orthorhombic KO₂ (space group Immm)
functional: r²SCAN
volume: 16.8 Å^3/atom
measured: KO2 (I4/mmm): volume = 18.16 Å³/atom (diffraction)

alpha-BiB₃O₆
functional: r²SCAN
volume: 11.4 Å^3/atom
measured: volume = 11.13 Å³/atom (diffraction)